{"formula": "CaBi2ZrO6", "sg": "R3", "case": "at 3 GPa", "xc": "r²SCAN", "lowest optical phonon at the zone centre (negative if imaginary) [cm⁻¹]": 76.98, "mean electronic relative permittivity": 5.251, "long-wavelength refractive index (mean over directions)": 2.291, "birefringence (extraordinary less ordinary index)": -0.074}
{"formula": "NaAlSe2", "sg": "I4/mcm, No. 140", "lab value": "NaAlSe2 (C2/c): volume = 24.88 Å³/atom (diffraction)", "xc": "r²SCAN", "volume [Å³/atom]": 23.0}
{"formula": "Fr2CsScF6", "sg": "I4/m, No. 87", "xc": "DD-r2SCANH", "calculated band gap [eV]": 10.93}
{"formula": "CuSnF6", "sg": "P-1, No. 2", "xc": "HSE", "lowest optical phonon at the zone centre (negative if imaginary) [cm⁻¹]": 78.36}
{"formula": "Ti4CuAgAl6", "sg": "C2/m, No. 12", "xc": "r²SCAN", "density of states within about 0.4 eV of the Fermi level [states/eV per atom]": 0.484}
{"formula": "MnIn2", "sg": "P4/mmm, No. 123", "xc": "LDA", "remark": "without LO-TO splitting", "top optical phonon [cm-1]": 257}
{"formula": "ZrCu2Cd", "sg": "Fm-3m", "xc": "r²SCAN", "remark": "without LO-TO splitting", "top optical phonon [cm-1]": 202}
{"formula": "IBrCl2", "sg": "P-1", "xc": "r2SCAN+D3(BJ)", "hole mass (harmonic mean over directions) [m_e]": 2.188}
{"formula": "AgCN", "sg": "P6mm, No. 183", "xc": "optB88-vdW", "elastic constant C44 [GPa]": -1.68}
{"formula": "CoNi5", "sg": "P-6m2", "xc": "r²SCAN", "lattice constant a [Å]": 2.452, "lattice constant c [Å]": 12.16, "density [g/cm³]": 9.244, "mean distance to the nearest neighbour [Å]": 2.452}
{"formula": "SrZnBiH", "sg": "P3m1, No. 156", "xc": "HSE", "lattice constant a [Å]": 4.539, "lattice constant c [Å]": 5.084, "density [g/cm³]": 6.643, "mean distance to the nearest neighbour [Å]": 2.197, "mean distance from Bi to its 3 nearest neighbours [Å]": 2.733}
{"formula": "LaSi2TaO8", "sg": "I-4, No. 82", "xc": "GGA-PBEsol", "remark": "doubtful", "mean electron mass [m_e]": 3.14}
{"formula": "K2CaCl4", "sg": "C2/m, No. 12", "xc": "GGA-PBEsol", "bulk modulus [GPa]": 17}
{"formula": "zinc-blende CdTe", "sg": "F-43m", "case": "+3.38% shear strain between [001] and [110]", "lab value": "unstrained CdTe (zincblende, F-43m): static permittivity = 10.2 (300 K)", "xc": "GGA-PBEsol", "remark": "doubtful", "static permittivity": 12.0}
{"formula": "Zr3AlC", "sg": "Pm-3m, No. 221", "xc": "N12", "energy of formation [eV/atom]": -0.59}
{"formula": "CoPt2", "sg": "Immm, No. 71", "case": "in the RhPt2 lattice", "xc": "r²SCAN", "mean distance to the nearest neighbour [Å]": 2.693, "mean distance from the Co site to its 12 nearest neighbours [Å]": 2.747}